According to r2SCAN+D3, gaspéite (nickel carbonate) (remark: D3 may have made this false) has a theoretical band gap of 3.0 eV.

According to r2SCAN, tiemannite (mercury selenide) has a lattice constant a of 6.188 Å. When HgSe (F-43m) is measured, a = 6.078 Å (diffraction).

According to BLYP, ferroelectric tin thiohypodiphosphate (remark: it relaxed far from the starting structure) has an energy of formation of -0.3 eV/atom.

According to rev-vdW-DF2, Fe<sub>4</sub>O<sub>5</sub> [Cmcm, #63] has a lattice constant a of 2.805 Å, a lattice constant b of 9.886 Å and a lattice constant c of 12.596 Å. Experimentally, Fe4O5 (Cmcm) has a = 2.893, b = 9.807, c = 12.583 Å (X-ray powder diffraction, on the paper's own axes).

At the vdW-DF3-opt2 level, Cs2Hg3I8 [Cm] shows a volume of 44 Å³/atom. In the lab, it shows a volume of 45.23 Å³/atom (294 K, diffraction).

At the HSEsol level, chalcopyrite copper aluminum disulfide shows an energy of formation of -1.0 eV/atom.

According to B3LYP, garnet-type Al<sub>2</sub>Co<sub>3</sub>Si<sub>3</sub>O<sub>12</sub> has an elastic constant C33 of 275 GPa, an elastic constant C44 of 77.8 GPa and an elastic constant C66 of 77.8 GPa.

According to PBE+D3, LGSe [Pna2<sub>1</sub>, #33] has an energy of formation of -0.9 eV/atom.

At the r2SCAN+D3 level, EuZn2P2 [P-3m1] shows a volume of 19 Å³/atom.

According to rVV10, perovskite samarium scandate has a bulk modulus of 165 GPa.

According to r2SCAN+D4, marcasite-type RuAs2 [Pnnm] has a volume of 17 Å³/atom. Experimentally, it has a volume of 16.61 Å³/atom (diffraction).

According to optB86b-vdW, CoS2 [Pa-3] has an elastic constant C33 of 231 GPa, an elastic constant C44 of 76.5 GPa and an elastic constant C66 of 76.5 GPa.

According to r2SCANh, SnCs<sub>2</sub>P<sub>2</sub>Se<sub>6</sub> [P2<sub>1</sub>/c, #14] has an energy of formation of -0.7 eV/atom.

At the PBEsol level, Magnéli phase V<sub>5</sub>O<sub>9</sub> shows a spin moment of V of 1.18 μB.

At the HSE06+D3 level, AuBe5-type Ni<sub>5</sub>Zr [F-43m, #216] shows a spin moment of Zr of 0.25 μB and a spin moment of Ni of 1.00 μB.

According to r2SCANh, LuAu2 [I4/mmm] has a lattice constant a of 3.644 Å and a lattice constant c of 8.938 Å. Experimentally, it has a = 3.623, c = 8.875 Å (MoSi2 type).

At the optB86b-vdW level, rock-salt CaS [Fm-3m] shows a TO phonon at Γ of 232 cm⁻¹. As measured, it has a zone-centre TO phonon of 229 cm⁻¹.

According to LAK, TiRu<sub>2</sub>Ge [Fm-3m, #225] has a volume of 14 Å³/atom.

At the HSEsol level, post-perovskite calcium iridate (remark: in its own antiferromagnetic order) shows a net moment of 0.0 μB/atom. Experimentally, it has a saturation moment per atom of 0.008 μB (polycrystal, 5 K, SQUID magnetometry).

At the vdW-DF3-opt2 level, LuPrSe<sub>3</sub> [Cmcm, #63] shows a volume of 26 Å³/atom. Experiment gives it a volume of 25.67 Å³/atom (193 K, diffraction).

At the PET-OMat (a learned potential that was trained on PBE), at its own relaxed structure and not DFT's level, α-InCl [P213] shows an energy of formation of -0.8 eV/atom. When it is measured, the formation enthalpy is -44.5 kcal/mol (298 K).

According to BEEF-vdW, Mn3Al2Si3O12 [Ia-3d] has an elastic constant C33 of 275 GPa, an elastic constant C44 of 82.1 GPa and an elastic constant C66 of 82.1 GPa. Measurements on it find a C44 of 95 GPa (295 K, Brillouin scattering).

At the revPBE+D3 level, thortveitite-type manganese(II) pyrophosphate (remark: D3 may have made this false) shows a volume of 12 Å³/atom. In the lab, it shows a volume of 11.45 Å³/atom (diffraction).

According to revTPSS, monoclinic WCaSr<sub>2</sub>O<sub>6</sub> has an energy of formation of -2.8 eV/atom.